In experiments on unstrained AlSb (F-43m), the volume is 28.86 Å³/atom (diffraction). With PET-OMat-S+D3(BJ) (machine-learned potential), we obtain for zincblende AlSb (-1% biaxial strain parallel to (111)) an atomic volume of 28.7 A^3/atom.
With GGA-PBEsol, we obtain for Lu3Pd6AgAu2 (space group C2/m) a bulk modulus B of 152 GPa.